{"formula": "SiSn", "sg": "I4̄m2", "case": "6 GPa", "xc": "PBEsol", "mean density of states in a window of roughly ±0.2 eV centred on E_F [states/eV per atom]": 0.376, "mean Fermi velocity ⟨v_F⟩ [10⁵ m/s]": 13.02}
{"formula": "NiPt₃GeSi₃", "sg": "Pm", "case": "4 GPa", "xc": "PBEsol", "mean density of states in a window of roughly ±0.2 eV centred on E_F [states/eV per atom]": 0.274}
{"formula": "Zr3Al3C5", "sg": "P63/mmc", "case": "at 1.5 GPa", "xc": "r2SCAN", "lattice parameter a [angstrom]": 3.341, "unit cell dimension c [angstrom]": 27.55, "ρ [g/cc]": 5.171, "mean NN distance [angstrom]": 2.138, "shortest bond length from Zr to its first coordination sphere [angstrom]": 2.299, "maximum first-shell bond length around zirconium [angstrom]": 2.487, "experimental value": "Zr3Al3C5 (P63/mmc) at ambient pressure: a = 3.347, c = 27.642 Å (powder, X-ray diffraction), density 5.02 g/cm³ (ceramic)"}
{"formula": "Ga₃PAsSb", "sg": "P3m1", "xc": "PET-OMat-S (machine-learned potential)", "frequency of the lowest Γ-point optical mode (negative values denote imaginary frequencies) [1/cm]": 48.38}
{"formula": "Mo₂Se₃Te", "sg": "P3m1", "case": "(0001) plane strained biaxially by -1.5%", "xc": "PBE+D3(BJ)", "frequency of the lowest Γ-point optical mode (negative values denote imaginary frequencies) [1/cm]": 31.31}
{"formula": "NaLiFe2F6", "sg": "Amm2", "case": "+0.5% uniaxial strain along [100]", "xc": "PBEsol", "calculated band-gap energy [eV]": 0.0}
{"formula": "CdMgSSe", "sg": "P3m1", "xc": "rSCAN", "calculated band-gap energy [eV]": 1.8}
{"formula": "Cu₂NbTi", "sg": "P4mm", "xc": "SevenNet-0 (machine-learned potential)", "elastic stiffness c44 [GPa]": 49.45, "ν_VRH": 0.421}
{"formula": "Zn₃MgSSe₂Te", "sg": "Pm", "xc": "PET-OMAD-S (machine-learned potential)", "ΔH_f [eV/atom]": -0.7}
{"formula": "Ni₃IrGe₂Si₂", "sg": "Pm", "case": "(001) plane strained biaxially by +1%", "xc": "MACE-MPA-0 (machine-learned potential)", "strain-induced change in total energy [meV atom⁻¹]": 1.831, "mean in-plane stress (negative in compression) [GPa]": 2.140}
{"formula": "Hf₅S₉Se", "sg": "P3m1", "xc": "PBE+D3(BJ)", "ρ [g/cc]": 6.403, "mean NN distance [angstrom]": 2.544, "lattice parameter a [angstrom]": 3.610, "unit cell dimension c [angstrom]": 28.94, "average nearest-neighbor distance at the 6-coordinate Hf site [angstrom]": 2.549}
{"formula": "Cu₇AgO₄", "sg": "R3̄m", "case": "-3% [11̄00] uniaxial strain", "xc": "PBE", "calculated minimum direct band gap [eV]": 0.309}